First-principles data

Calculations on rhombohedral magnesium hafnium nitride (MgHfN₂) (R-3m, no. 166) (under 5 GPa) with DFT-r2SCAN yield a cell volume per atom of 10.9 Å^3/atom.

Calculations on monoclinic ordered Pt₃Si₀.₅Ge₁.₅ (C2/m, no. 12) (uniaxial [100] strain of -0.8%) with DFT-r2SCAN yield a cell volume per atom of 15.8 Å^3/atom.

With DFT-HSE06, we obtain for cubic Cu-Ti compound Cu₃Ti (Fm-3m, no. 225) a cell volume per atom of 12.9 Å^3/atom.

Calculations on Mg4GeSe5 (I4/m) with WC yield a cell volume per atom of 21.3 Å^3/atom.

Calculations on orthorhombic La-Au-In-Ga compound LaAuInGa₂ (Imm2, no. 44) with PET-OMAD-S (machine-learned potential) yield a cell volume per atom of 21.6 Å^3/atom.

Calculations on trigonal Sn₂GeSe₃ (P3m1, no. 156) with DFT-r2SCAN yield a cell volume per atom of 26.5 Å^3/atom.

With DFT-PBEsol, we obtain for CaPtAl (P4/nmm) a cell volume per atom of 20.6 Å^3/atom. Experiment gives CaPtAl (Pnma) a volume of 19.82 Å³/atom (293 K, diffraction).

Calculations on rhombohedral Mo-Al compound MoAl₅ (R-3c, no. 167) with DFT-PBEsol yield a cell volume per atom of 15.2 Å^3/atom. As measured, MoAl5 (R-3c) has a volume of 15.47 Å³/atom (diffraction).

Calculations on 3C-aluminium nitride with DFT-r2SCAN yield a cell volume per atom of 10.4 Å^3/atom. When AlN (P63mc) is measured, the volume is 10.43 Å³/atom (diffraction).

Calculations on orthorhombic PbGeSi₆ (Amm2, no. 38) with DFT-r2SCAN yield a cell volume per atom of 22.5 Å^3/atom.

Calculations on orthorhombic Zr-Ni compound ZrNi₅ (Cmmm, no. 65) with DFT (LDA) yield a cell volume per atom of 11.5 Å^3/atom.

Calculations on SO3 (P21/c) with SevenNet-l3i5+D3(BJ) (machine-learned potential) yield a cell volume per atom of 13.6 Å^3/atom. Experimentally, SO3 (P21/c) has a volume of 13.78 Å³/atom (diffraction).

Calculations on L12 Mn₃Ge with DFT-PBEsol yield a cell volume per atom of 11.6 Å^3/atom.

Calculations on tetragonal magnesium zinc oxide (MgZn₂O₃) (I-4m2, no. 119) with rigid-ion Morse (force field) yield a cell volume per atom of 11.8 Å^3/atom.

With DFT-r2SCAN, we obtain for tetragonal ordered PbS₀.₅Se₀.₅ (I4₁/amd, no. 141) (under 2 GPa) a cell volume per atom of 27.1 Å^3/atom.

Calculations on trigonal nickel cobalt germanide (NiCo₂Ge₂) (P3m1, no. 156) with r²SCAN+rVV10 yield a cell volume per atom of 12.5 Å^3/atom.

With PET-OMAD-S (machine-learned potential), we obtain for monoclinic ordered TiSi₀.₅Ge₀.₅ (P2/m, no. 10) a cell volume per atom of 14.8 Å^3/atom.

Calculations on monoclinic potassium gallium bismuth oxide (K₂GaBiO₄) (P2/m, no. 10) with HISS+SOC yield a cell volume per atom of 14.6 Å^3/atom.

With DFT-r2SCAN, we obtain for K2Te (Cmcm) a cell volume per atom of 39.2 Å^3/atom. In experiments on K2Te (Fm-3m), the volume is 46.50 Å³/atom (diffraction).

With r²SCAN50, we obtain for tetragonal In₄NPAs₂ (I-4, no. 82) a cell volume per atom of 23.0 Å^3/atom.

Calculations on tetragonal Ga₄P₂BiSb (P-4m2, no. 115) with MS0 yield a cell volume per atom of 24.9 Å^3/atom.

Calculations on δ-AuSn (P6₃/mmc, no. 194) (-2.4% biaxial strain parallel to (0001)) with DFT-PBEsol yield a cell volume per atom of 21.9 Å^3/atom. Experiment gives unstrained AuSn (P63/mmc) a volume of 22.35 Å³/atom (diffraction).

With r²SCAN+SOC, we obtain for tetragonal Y-Sc-Mg compound Y₂ScMg (P4mm, no. 99) a cell volume per atom of 28.5 Å^3/atom.

With DFT-r2SCAN, we obtain for cubic niobium cobalt silicide (NbCoSi) (F-43m, no. 216) (uniaxial [111] strain of +3%) a cell volume per atom of 14.8 Å^3/atom.

Calculations on tetragonal Ni-Ag-Zn compound Ni₂AgZn (P4/mmm, no. 123) (under 6 GPa) with vdW-DF2 yield a cell volume per atom of 13.7 Å^3/atom.

Calculations on rhombohedral lead aluminum tantalum oxide (Pb₂AlTaO₆) (R-3, no. 148) with DFT-HSE06 yield a cell volume per atom of 12.0 Å^3/atom.

With MACE-MPA-0 (machine-learned potential), we obtain for orthorhombic Ga₃NP₂ (Pmm2, no. 25) a cell volume per atom of 17.6 Å^3/atom.

Calculations on orthorhombic Nb (niobium metal) (Fddd, no. 70) (-0.75% biaxial strain parallel to (010)) with PET-OMAD-S (machine-learned potential) yield a cell volume per atom of 17.7 Å^3/atom. When unstrained Nb (Im-3m) is measured, the volume is 17.98 Å³/atom (diffraction).

With vdW-DF3-opt1, we obtain for tetragonal GaAl₂PAs₂ (I-4m2, no. 119) (uniaxial [001] strain of -2%) a cell volume per atom of 21.9 Å^3/atom.

Calculations on rhombohedral ordered In₀.₇₅Al₀.₂₅As (R3m, no. 160) with SOGGA yield a cell volume per atom of 26.6 Å^3/atom.

With DFT-r2SCAN, we obtain for orthorhombic iron aluminum vanadium silicide (Fe₆Al₃VSi₂) (Cmmm, no. 65) a cell volume per atom of 11.0 Å^3/atom.

With DFT-r2SCAN, we obtain for trigonal lithium strontium selenide (Li₂SrSe₂) (P-3m1, no. 164) a cell volume per atom of 23.2 Å^3/atom.